First-principles data

WFe2B3 [Amm2]; DFT-LDA; calculated band gap: 0.00 eV
lead bromide (PbBr2) [Cmce], +3% biaxial strain in the (001) plane; DFT-LDA; calculated band gap: 2.17 eV; vs measured: unstrained PbBr2 (Pnma): band gap 4.1 eV (8 K, two-photon excitation spectroscopy)
sodium zinc orthosilicate (Na2ZnSiO4) [Pc]; GLLB-SC; calculated band gap: 6.61 eV
Al2SeS [R3m]; HSE06@PBE; calculated band gap: 2.02 eV